First-principles data

[PBEsol0] Pb2Sn2SeTe3 in R3m: calculated smallest direct gap = 1.005 eV
[r2SCAN+D3(BJ)] epsilon-InSe, +1.12% shear strain between [1-100] and [0001]: calculated smallest direct gap = 0.828 eV; vs experimental value: unstrained InSe (P-6m2): band gap 1.31 eV (4 K, near-band-edge photoluminescence peak)
[r2SCAN50] Zn4SSeTe2 in Amm2: calculated smallest direct gap = 4.328 eV
[HSE06@PBE] ZnSiN2 in R-3m, +2.4% uniaxial strain along [0001], other dimensions held: calculated smallest direct gap = 4.167 eV
[r2SCANh] ScGaAl2N4 in Cmmm: calculated smallest direct gap = 3.509 eV
[r2SCANh] In3Ga2AlP6 in C222, on the lattice of In3Ga2AlAs6: calculated smallest direct gap = 1.405 eV
[HLE17] Y4N2O3 in C2/m: calculated smallest direct gap = 2.540 eV
[r2SCAN meta-GGA] Mg2SiO4 in Cmc21, +2.4% biaxial strain in the (001) plane, other dimensions held: calculated smallest direct gap = 5.245 eV; vs experimental value: unstrained Mg2SiO4 (forsterite, Pnma): optical gap 7.5 eV (single crystal, onset of absorption, possibly excitonic, band gap may be higher, optical transmission)
[PBE0-1/3] MgAl2SnO6 in R3, +1% biaxial strain in the (0001) plane: calculated smallest direct gap = 6.659 eV
[DD-r2SCANH] TlBiS2 in R3m: calculated smallest direct gap = 1.203 eV; vs experimental value: TlBiS2 (R-3m): band gap 0.4 eV
[HSE06 hybrid DFT] MgLa2TiO6 in R-3: calculated smallest direct gap = 5.023 eV
[r2SCAN+rVV10] SnPb2O4 in P1, +4.5% biaxial strain in the (001) plane: calculated smallest direct gap = 2.179 eV
[HSE06 hybrid DFT] SbTaO4 in Cmc21: calculated smallest direct gap = 4.182 eV; vs experimental value: SbTaO4 (Pna21): band gap 3.7 eV (powder, diffuse reflectance)
[HSE06 hybrid DFT] BaCaAs2 in P-6m2: calculated smallest direct gap = 1.095 eV
[DD-r2SCANH+SOC] LiRhS2 in P-3m1: calculated smallest direct gap = 1.942 eV
[HSE06 hybrid DFT] LiAgO2 in Pmna: calculated smallest direct gap = 2.611 eV